{"compound": "GaAl4Sb5", "space_group": "Imm2", "system": "+0.75% biaxial strain in the (100) plane", "method": "DFT-PBEsol", "remark": "without LO-TO splitting", "top optical phonon [cm-1]": 315}
{"compound": "rhombohedral Au4InSb (gold indium antimonide)", "space_group": "R3, #146", "method": "PET-OMAD-S (machine-learned potential)", "remark": "without LO-TO splitting", "top optical phonon [cm-1]": 176}
{"compound": "wurtzite BN", "system": "biaxial ε∥ = -1%, (10-10) plane", "method": "DFT-PBEsol", "remark": "without LO-TO splitting", "top optical phonon [cm-1]": 1131, "expt.": "unstrained BN (hexagonal layered (h-BN), P63/mmc): highest zone-centre phonon = 1365 cm⁻¹ (powder, Raman spectroscopy)"}
{"compound": "trigonal PbZn2N2 (lead zinc nitride)", "space_group": "P-3m1, #164", "method": "DFT-PBE", "remark": "without LO-TO splitting", "top optical phonon [cm-1]": 347}